Within HSE06@PBE, SnSi3 [P3] is found to have a theoretical Eg of 0.9 eV.

Within MS2, BO4V [I-4, No. 82] (pressurized to 4 GPa) is found to have a theoretical Eg of 3.2 eV.

Within vdW-DF, O6SnSr2Zr [I4/m, No. 87] is found to have a theoretical Eg of 3.3 eV.

HgO6SeW [P-42_1m, No. 113] was studied in r²SCAN+rVV10, where its theoretical Eg equals 2.5 eV.

Within GGA-PBEsol, Ca2O6SnTi [Pmm2, No. 25] (pressurized to 4 GPa) is found to have a theoretical Eg of 2.8 eV.

In2O6SnZn [P-6m2, No. 187] was studied in PBEsol+D3(BJ), where its theoretical Eg equals 0.0 eV.

Within vdW-DF, ClNNa4 [P-6m2, No. 187] is found to have a theoretical Eg of 0.0 eV.

SiSn2 [Imma, No. 74] (ε_[010] = +1%, uniaxial) was studied in WC, where its theoretical Eg equals 0.0 eV.

Within PBE+D3(BJ), Ga3InSe2Te2 [P3m1, No. 156] is found to have a theoretical Eg of 0.0 eV.

Cu2NiTi [F-43m, No. 216] (using the AgCu2Ti cell parameters) was studied in GGA-PBE, where its theoretical Eg equals 0.0 eV.

CO6Sn2 [C222, No. 21] was studied in GGA-PBE, where its theoretical Eg equals 1.8 eV.

ScAlGaN3 [C2/c] was studied in HSEsol, where its theoretical Eg equals 3.3 eV.

Within HSE06@PBE, Al2HfO6Pb [I-42m, No. 121] is found to have a theoretical Eg of 3.7 eV.

Within PBE+D3(BJ), Cl2InN2V [Cm, No. 8] (-3% (100) biaxial strain) is found to have a theoretical Eg of 1.3 eV.

Within r²SCANh, O10Ta3V [Pm, No. 6] (+0.75% (100) biaxial strain) is found to have a theoretical Eg of 2.6 eV.

Au3GaSbZn3 [R3m, No. 160] was studied in GGA-PBE, where its theoretical Eg equals 0.0 eV.

Ti3AuC [Pm-3m] (on the lattice of Ti3TlC) was studied in LDA, where its theoretical Eg equals 0.0 eV.

BeCl2 (beryllium chloride) [P-3m1, No. 164] (ε_[1-100] = +0.8%, uniaxial) was studied in PBEsol+D3, where its theoretical Eg equals 5.7 eV.

Within HSE06, rock salt ytterbium monoselenide [Fm-3m, No. 225] is found to have a theoretical Eg of 1.1 eV. As measured, it has a band gap of 1.35 eV (lower end of a quoted experimental range).

ordered HgSe0.2Te0.8 [R3m, No. 160] was studied in r²SCAN+rVV10, where its theoretical Eg equals 0.0 eV.

Within GGA-PBE, Al2LaO6Y [Imm2, No. 44] (ε_[001] = -4.5%, uniaxial) is found to have a theoretical Eg of 4.2 eV.

I2Li2Na2O [I4/mmm, No. 139] was studied in mBJ, where its theoretical Eg equals 4.9 eV.

Within LDA, Cu3Se3Y [R-3, No. 148] is found to have a theoretical Eg of 0.9 eV. Experimentally, Cu3Se3Y (trigonal, P-3) has a band gap of 0.88 eV (thermal gap from conductivity).

Within GGA-PBEsol, Li2Mn3NiO8 [R3m, No. 160] (remark: doubtful: the gap is so narrow that the bands may be crossed or inverted) is found to have a theoretical Eg of 0.1 eV.

CoGe4Ni2Ru [Pm, No. 6] (+3% (001) biaxial strain) was studied in r²SCAN, where its theoretical Eg equals 0.0 eV.

Within LDA, GeSeSnTe [Pmc2_1, No. 26] is found to have a theoretical Eg of 0.3 eV.

CrN [I4/mmm] (-1.2% biaxial strain in the (001) plane) was studied in PW91, where its theoretical Eg equals 0.0 eV.

Within B3LYP, Bi2GaO6Sc [R3, No. 146] (ε_[0001] = -1%, uniaxial) is found to have a theoretical Eg of 4.7 eV.

Within HSE06@PBE, calcite lutetium borate [R-3c, No. 167] (+2% biaxial strain in (0001), no Poisson relaxation) is found to have a theoretical Eg of 6.8 eV.

double perovskite Cs2F6InK was studied in HSE06@PBE, where its theoretical Eg equals 7.6 eV.

Within LDA (VWN), an ultrathin sheet of MoTe2 (molybdenum ditelluride) (uniaxially strained by +3% along a shortest lattice vector) is found to have a theoretical Eg of 0.0 eV.

AsIn4P2Sb [P-4m2, No. 115] (-0.75% (001) biaxial strain) was studied in PBE+D3(BJ), where its theoretical Eg equals 0.0 eV.